First-principles data

HSE06 gives Pd2AuIn3 (P-3m1) a volume of 18 Å³/atom.
r2SCAN gives BiInRb2I6 (#148) (biaxially strained by -3.6% in the (11-20) plane) (remark: without LO-TO splitting) a highest phonon wavenumber at q = 0 (without LO–TO splitting) of 116 cm^-1.
MACE-MPA-0 (machine-learned potential) gives MnNb2Ti (#71) a lowest optical phonon frequency at Γ (imaginary shown as negative) of 148.6 cm^-1.
r²SCAN+rVV10 gives Mg5CaAs4 (#164) (biaxially strained by -3% in the (10-10) plane) a volume of 21 Å³/atom.
r²SCAN+D3(BJ) predicts that Zn3Hg3S4Te2 (#8) has a mh* (harmonic average over directions) of 0.179 m0.
DD-r²SCANH gives MgGa4O7 (C2/c) a computed E_gap of 6.2 eV.
LDA gives Rb3ClBr2 (#164) a bulk modulus B0 of 21 GPa.
As measured, GaCuSeTe (I-42d) has a band gap of 1.4 eV (film, optical transmittance and reflectance). HSE06 gives GaCuSeTe (#24) (biaxially strained by +0.8% in the (100) plane) a computed smallest valence-to-conduction band gap at the same k-point of 1.167 eV, an elastic strain energy of 0.621 meV/atom and a mean biaxial stress (tension positive) of 0.595 GPa.
MACE-MPA-0 (machine-learned potential) predicts that PtIr3Nd2 (#166) has a bulk modulus B0 of 167 GPa.
r2SCAN predicts that Sc2InN3 (Immm) (-1.6% biaxial strain in the (010) plane) has a longest N bond length in the first coordination shell of 2.313 Å and a strain along the (010) plane normal of 1.257 %.
r2SCAN gives ZrS (#129) ((001) in-plane biaxial strain of +2%, no out-of-plane cell relaxation) (remark: doubtful) a N(E) within ~0.2 eV of EF of 0.679 states/eV per atom and a Fermi velocity averaged over the Fermi surface of 4.779 10⁵ m/s.
LDA predicts that In3AsSb2 (#44) has a volume of 32 Å³/atom.
PBEsol predicts that Al2BaSr (#38) has a computed E_gap of 0.0 eV.
PBEsol gives Mg5Cd2S7 (#160) a bulk modulus B0 of 59 GPa.
HSE06 predicts that AuFe (#129) has a ΔEf of 0.0 eV atom⁻¹.
r2SCAN gives PdMgSrGe2 (#119) (+4.5% [100]/[001] shear strain) (remark: without LO-TO splitting) a highest phonon wavenumber at q = 0 (without LO–TO splitting) of 286 cm^-1.
HSE06 gives YAP (AlYO3) a highest phonon frequency at q = 0 for the cell used in the calculation of 739.0 cm^-1.
MACE-MPA-0 (machine-learned potential) predicts that Zr3C2 (R-3m) has a ΔEf of -0.8 eV atom⁻¹.
HSE06 gives CdZn2MgCa (#119) (remark: without LO-TO splitting) a highest phonon wavenumber at q = 0 (without LO–TO splitting) of 218 cm^-1.
LDA predicts that TiZr3O8 (#215) (biaxially strained by -1.6% in the (001) plane) has a computed smallest valence-to-conduction band gap at the same k-point of 3.362 eV.
PBEsol predicts that InScN2 (#156) (at 12 gigapascals) has a lowest optical phonon frequency at Γ (imaginary shown as negative) of 167.2 cm^-1, a lattice thermal conductivity (κxx + κyy + κzz)/3 at room temperature of 41.71 W m-1 K-1, a phonon thermal conductivity perpendicular to the c-axis at room temperature of 36.65 W m-1 K-1, a c-axis lattice thermal conductivity at room temperature of 51.84 W m-1 K-1 and a direction-averaged lattice contribution to the thermal conductivity at room temperature with every element isotopically pure of 41.80 W m-1 K-1.
PET-OMat-S+D3(BJ) (machine-learned potential) predicts that Lu2S2BrI (Pmm2) has a bulk modulus B0 of 29 GPa.
r2SCAN gives ZrLi2KCsSe4 (#3) (uniaxial strain ε = -1% along [100]) a lowest optical phonon frequency at Γ (imaginary shown as negative) of 23.64 cm^-1, an average electronic part of the relative permittivity of 3.792 and a direction-averaged n(0) of 1.947.
HSE06 predicts that Al3CuAs2Se2 (#115) has a computed smallest valence-to-conduction band gap at the same k-point of 2.072 eV.
PBEsol predicts that AlPdYSi2 (#119) has an elastic constant C33 of 202.6 GPa, an elastic constant C44 of 46.68 GPa, a Drude ħω_p (rms average over x, y and z) of 3.396 eV, an in-plane Drude plasma frequency of 3.151 eV, an unscreened plasma frequency along c of 3.839 eV and a bulk resistivity × MFP, directional mean of 21.61 10⁻¹⁶ Ω m².
When InN (P63mc) is measured, the volume is 15.39 Å³/atom (diffraction). SCAN+rVV10 predicts that InN (F-43m) has a volume of 16 Å³/atom.
r²SCAN+SOC gives Ag2LaMg (#166) a N(E) within ~0.2 eV of EF of 0.769 states/eV per atom and a Fermi velocity averaged over the Fermi surface of 4.642 10⁵ m/s.
SCAN predicts that Si7C (#25) (ε = +2.4% along [010], all other strain components zero) has an elastic strain energy of 7.235 meV/atom and a longitudinal stress in uniaxial tension (+) or compression (−) of 5.526 GPa.
r2SCAN gives BiIn2PO8 (#71) a ρ of 7.117 g/cm3, a nearest-neighbor distance averaged over all atoms of 1.861 Å, a lattice parameter along the a axis of 6.231 Å, a unit cell dimension b of 6.564 Å, a c-axis lattice parameter of 6.817 Å and a mean bond length at the Bi site for 6-fold coordination of 2.117 Å.
HSE06 predicts that AlCu5Hf (#123) (remark: doubtful: it includes the strain energy of another functional's geometry) has a ΔEf of 0.1 eV atom⁻¹.
Measurements on CaRh2B2 (Fddd) find a volume of 14.29 Å³/atom (diffraction). PBEsol gives CaRh2B2 (Fddd) a volume of 14 Å³/atom.
PET-OMat-S (machine-learned potential) predicts that Al2GaP2Sb (#44) has a bulk modulus B0 of 66 GPa.